First-principles data

At the PBE0 level, orthorhombic Ag2F12HfMo (space group Cmmm) (-1% uniaxial strain along [010]) (remark: doubtful: the step to a band edge, which was taken from another method's bands, may not hold here) shows a computed minimum direct band gap of 1.425 eV.
According to DFT-HSE06, tetragonal ordered Ca0.5Sr0.5O2 (space group I422) has a computed minimum direct band gap of 4.958 eV.
At the PBEsol+D3(BJ) level, CdMg2ZnS3Se (space group Cm) shows a computed minimum direct band gap of 2.076 eV.
When In0.5Al0.5P (zincblende random alloy, F-43m) is measured, the smallest direct gap is 2.6 eV (film, low-temperature optical absorption). At the HSE06@PBE level, CuPt-ordered In0.5Al0.5P shows a computed minimum direct band gap of 2.166 eV.
In the lab, BaSrTi2O6 (alloy, Pm-3m) shows a smallest direct gap of 3.96 eV (film, optical transmittance). At the GLLB-SC level, BaSrTi2O6 (space group I4mm) (-2.4% biaxial strain in the (001) plane) shows a computed minimum direct band gap of 3.938 eV.
According to PBE0@PBE, SrIn2SbP (space group P63mc) (+0.5% uniaxial strain along [0001]) (remark: doubtful: the step to a band edge, which was taken from another method's bands, may not hold here) has a computed minimum direct band gap of 0.524 eV.
According to DFT-PBEsol, Cs3ZnCl5 (space group I4/mcm) (-1.5% uniaxial strain along [110]) has a computed minimum direct band gap of 4.367 eV.
At the DFT-PBEsol level, rhombohedral Al2GaIn4P7 (space group R3m) (at 0.5 GPa) shows a computed minimum direct band gap of 0.856 eV.
According to HSE06@PBE, rhombohedral GeN4Si2 (space group R3m) (+1.2% uniaxial strain along [1-100]) has a computed minimum direct band gap of 3.718 eV.
At the DFT-r2SCAN level, tetragonal Al2HfO6Sr (space group I-42m) shows a computed minimum direct band gap of 3.715 eV.
At the DFT-HSE06 level, cubic ordered K0.5Rb0.5CdF3 (space group Fm-3m) shows a computed minimum direct band gap of 5.095 eV.
At the DFT-r2SCAN level, monoclinic ordered Sc0.25Ga0.25Al0.5N (space group Cm) (-3% uniaxial strain along [010]) shows a computed minimum direct band gap of 3.849 eV.
According to DFT-r2SCAN, LaLuAl2O6 (space group R32) (+2.4% biaxial strain in the (0001) plane) has a computed minimum direct band gap of 5.329 eV.
As measured, FLi (Fm-3m) has a band gap of 14.2 eV (bulk). At the GW (G₀W₀@PBE) level, cubic FLi (space group Fm-3m) shows a computed minimum direct band gap of 13.29 eV.
At the PBE0@PBE level, trigonal LaO3Y (space group P3m1) (+3% biaxial strain in the (0001) plane, other dimensions held) shows a computed minimum direct band gap of 6.909 eV.
At the DFT-r2SCAN level, orthorhombic ordered Ga0.5Al0.5Sb0.25As0.75 (space group Amm2) (+0.75% uniaxial strain along [010]) shows a computed minimum direct band gap of 0.719 eV.
According to HSE06@PBE, orthorhombic O8PbSi2Sn (space group Pmmm) has a computed minimum direct band gap of 1.799 eV.
According to revTPSS, rhombohedral HfLa2O6Pb (space group R-3) has a computed minimum direct band gap of 2.752 eV.
At the DFT-HSE06 level, Na6SiWO8 (space group P2) shows a computed minimum direct band gap of 4.546 eV.
In experiments on ClRb (Fm-3m), the band gap is 8.3 eV. According to PBE0, B1 ClRb has a computed minimum direct band gap of 6.860 eV.
According to DFT-HSE06, orthorhombic Ge2NbO6Sc (space group Amm2) has a computed minimum direct band gap of 4.110 eV.
According to HSE06@PBE, rhombohedral ordered Si0.5Ge0.5 (space group R-3m) has a computed minimum direct band gap of 1.125 eV.
According to HSE06@PBE, a freestanding sheet of In6S2Se3Te (+1.2% biaxial strain in its plane) has a computed minimum direct band gap of 1.982 eV.
According to HSE06@PBE, a freestanding sheet of ordered SnS0.75Se0.25 (+2.25% biaxial strain in its plane) has a computed minimum direct band gap of 1.607 eV.